Computed values

| formula | space group | system | method | remark | volume [Å³/atom] | expt. |
|---|---|---|---|---|---|---|
| scandium indium nitride ScInN<sub>2</sub> | P3m1 | - | PET-OMAD-S+D3(BJ) (machine-learned potential) | - | 14.5 | - |
| intermetallic CsMn<sub>2</sub>Bi<sub>2</sub> | I4/mmm | - | GGA-PBE | not the ground state | 33.7 | - |
| MoO6Pb2Ti | No. 225 | - | PET-OMat-S (machine-learned potential) | - | 13.0 | - |
| Al2B2N3P | Pmm2 | - | rVV10 | - | 13.4 | - |
| barium hafnium titanium oxide Ba<sub>2</sub>HfTiO<sub>6</sub> | Pmm2 | - | r²SCAN | - | 13.8 | - |
| mercury tin selenide HgSnSe<sub>2</sub> | R-3m | - | LDA | - | 23.7 | - |
| intermetallic Cu<sub>15</sub>Al<sub>4</sub> | P4/mmm | (001)-plane biaxial strain: -1% | PET-MAD-S 1.6 (machine-learned potential) | - | 12.3 | - |
| tantalum niobium tungsten silicide TaNbW<sub>2</sub>Si<sub>8</sub> | Cmmm | Cmmm ordered phase, 50% dissimilar pairs | GGA-PBEsol | - | 13.9 | - |
| silver iron fluoride Ag<sub>2</sub>FeF<sub>5</sub> | I4<sub>1</sub>/amd | - | PBE+U | - | 19.0 | - |
| rock-salt VC | Fm-3m | - | GGA-PBEsol | - | 8.7 | volume = 9.14 Å³/atom (diffraction) |
| indium gallium aluminum arsenide InGa<sub>3</sub>Al<sub>2</sub>As<sub>6</sub> | P3m1 | (11-20)-plane biaxial strain: +1% | r²SCAN | - | 24.0 | - |
| Au<sub>4</sub>N<sub>3</sub>F<sub>3</sub> | C2 | - | GGA-PBE | - | 15.5 | - |